At the HSE06 level, CaPdF<sub>4</sub> (space group #140) (remark: doubtful) shows a theoretical largest eigenvalue gap in the neighborhood of the Fermi level of 3.394 eV.
Experimentally, undoped Sr3NBi (Pm-3m) has a band gap of 0.89 eV (powder, diffuse reflectance). At the HSE06 level, S<sub>N</sub> in antiperovskite Sr<sub>3</sub>NBi (1 in every 7 substituted) shows a theoretical largest eigenvalue gap in the neighborhood of the Fermi level of 1.111 eV and a theoretical energy gap between occupied and unoccupied states of 0.000 eV.
At the HSE06 level, Sb<sub>Mn</sub> in ScMnF<sub>5</sub> (space group #15) (1 in every 4 substituted) shows a theoretical largest eigenvalue gap in the neighborhood of the Fermi level of 2.063 eV, a theoretical energy gap between occupied and unoccupied states of 2.063 eV, a net spin magnetic moment per cell of 16 Bohr magnetons and a largest atomic spin magnetic moment of 4.402 Bohr magnetons.
According to optPBE-vdW, neutral P<sub>As</sub> (site 1 of 3) in ordered GaP<sub>0.125</sub>As<sub>0.875</sub> (space group #42) (32-atom supercell) has a theoretical largest eigenvalue gap in the neighborhood of the Fermi level of 0.589 eV and a theoretical energy gap between occupied and unoccupied states of 0.589 eV.